Compound; Symmetry; System; Functional; Remark; Result; expt.
triclinic C16H30Si2; P-1; pressurized to 1.5 GPa; HSE06+D3(BJ); -; softest optical mode frequency at q = 0 (negative if unstable) 63.35 cm^-1; -
tetragonal PdNi3; I4/mmm; ferromagnetically ordered; DFT (PBEsol); -; "electronic density of states near the Fermi level (within about 0.4 eV) 1.475 states/eV per atom; DOS spin polarization near E_F -65.78 %; largest on-site spin moment 0.745 μB"; -
orthorhombic La2SbSe; Imma; -; SevenNet-0 (machine-learned potential); -; bulk elastic modulus 58 GPa; -
paraelectric barium aluminate; -; -; rigid-ion Morse (force field); -; volume 14.8 Å^3/atom; volume = 14.82 Å³/atom (diffraction)
monoclinic AlIn2As3; Cm; -; DFT (LDA); doubtful: it includes the strain energy of another functional's geometry; formation energy from the elements -0.28 eV/atom; -
tetragonal ordered Ca3Si0.5Ge0.5O; P4/mmm; -; BEEF-vdW; -; volume 21.4 Å^3/atom; -
tetragonal V7Ta; I4/mmm; -; DFT (r2SCAN); -; volume 13.9 Å^3/atom; -
cubic Ir7Ru; Fm-3m; -; PET-OMat-S (machine-learned potential); -; volume 14.4 Å^3/atom; -
MgBe3Se4; P-43m; +3% biaxial strain in the (001) plane, other dimensions held; GFN1-xTB (tight binding); -; "energy relative to the unstrained structure 17.60 meV per atom; average in-plane stress (tensile positive) 4.720 GPa"; -
CdPt2Al; P4/mmm; -; DFT (PBEsol); -; volume 15.5 Å^3/atom; -
trigonal Mn3MgSe2Te2; P3m1; -; DFT (PBEsol); -; theoretical energy band gap 0.00 eV; -
cubic BYNO; Fm-3m; -; DFT (PBEsol); doubtful; average electron effective mass 0.65 m_0; -